How well do first-principles methods describe CaMg2Sb2 (P-3m1)?

Lattice thermal conductivity at 300 K: calculated: PET-OMat-S (machine-learned potential) 4.293 W/(m K); Boltzmann equation in r2SCAN+rVV10 5.89 W/(m K); r2SCAN+rVV10 5.8 W/(m K); Boltzmann equation in r2SCAN 5.29 W/(m K); PBEsol 5.043 W/(m K); PET-OMAD-S (machine-learned potential) 4.449 W/(m K); r2SCAN 5.465 W/(m K); PET-OMAD-S+D3(BJ) (machine-learned potential) 6.25 W/(m K); PET-MAD-S 1.6 (machine-learned potential) 4.769 W/(m K) | experiment: 4.55 W/(m K) (thermal conductivity, polycrystal, 295 K, laser flash)
Longitudinal speed of sound: calculated: WC 4.496 km/s; r2SCAN+rVV10 4.65 km/s; PBEsol+D3(BJ)-ATM 4.578 km/s; PET-OMat-S (machine-learned potential) 4.372 km/s; PBE+D3(BJ) 4.543 km/s; PET-OMAD-S (machine-learned potential) 4.345 km/s; PBEsol 4.475 km/s; SevenNet-l3i5+D3(BJ) (machine-learned potential) 4.202 km/s; r2SCAN+D4 4.655 km/s; PBE 4.413 km/s; MACE-MPA-0+D3(BJ) (machine-learned potential) 4.463 km/s; RPBE 4.393 km/s; r2SCAN 4.623 km/s | experiment: 4.33 km/s (polycrystal)
Lattice constant a: calculated: PBE 4.689 Å; PBEsol 4.642 Å; r2SCAN 4.662 Å | experiment: 4.66 Å (CaAl2Si2 type, trigonal, literature diffraction); 4.649 Å (polycrystal, powder X-ray diffraction)
Density: calculated: r2SCAN+rVV10 3.92 g/cm³; r2SCAN 3.87 g/cm³; rev-vdW-DF2 3.91 g/cm³; PBEsol 3.96 g/cm³; PBE 3.821 g/cm³; r2SCANh 3.89 g/cm³; HSE06 3.88 g/cm³ | experiment: 3.95 g/cm³ (Al2CaSi2 type, direct density measurement)
Volume: calculated: LDA 26.94 Å³/atom; rev-vdW-DF2 28.2 Å³/atom; PBE 28.87 Å³/atom; SG4 27.74 Å³/atom; r2SCAN 28.51 Å³/atom; PBE+D3 28.51 Å³/atom; PBEsol 27.86 Å³/atom; SevenNet-l3i5+D3(BJ) (machine-learned potential) 27.54 Å³/atom; PET-MAD-S 1.6 (machine-learned potential) 28.42 Å³/atom; vdW-DF2 30.32 Å³/atom; MS2 28.4 Å³/atom; PBEsol+D3(BJ)-ATM 26.61 Å³/atom; HSE06 28.44 Å³/atom; BLYP 30 Å³/atom | experiment: 28.51 Å³/atom (diffraction)
Transverse speed of sound: calculated: PET-OMAD-S (machine-learned potential) 2.582 km/s; PBEsol 2.633 km/s; WC 2.666 km/s; MACE-MPA-0+D3(BJ) (machine-learned potential) 2.6 km/s; PBE 2.603 km/s; PET-OMat-S (machine-learned potential) 2.538 km/s; RPBE 2.606 km/s; r2SCAN 2.754 km/s; r2SCAN+D4 2.78 km/s; PBE+D3(BJ) 2.675 km/s; PBEsol+D3(BJ)-ATM 2.692 km/s; r2SCAN+rVV10 2.78 km/s; SevenNet-l3i5+D3(BJ) (machine-learned potential) 2.254 km/s | experiment: 2.716 km/s (polycrystal)
Lattice constant c: calculated: PBE 7.583 Å; PBEsol 7.463 Å; r2SCAN 7.577 Å | experiment: 7.58 Å (CaAl2Si2 type, trigonal, literature diffraction); 7.561 Å (polycrystal, powder X-ray diffraction)